Compound; Space group; System; Theory; V/N [Å³ per atom]; experimental value
Ag9InSnSb; P4mm; +0.8% uniaxial strain along [110]; SevenNet-l3i5 (machine-learned potential); 19.6; -
Cd2SeTe; R3m; -; revPBE+D3(BJ); 31.2; -
Ruddlesden-Popper barium orthostannate; I4/mmm; +1.5% biaxial strain in the (110) plane; BLYP; 18.3; unstrained Ba2SnO4 (I4/mmm): volume 16.17 Å³/atom (diffraction)
Fe2IrNi5; I4/mmm; at 8 GPa; GGA-PBE; 11.3; -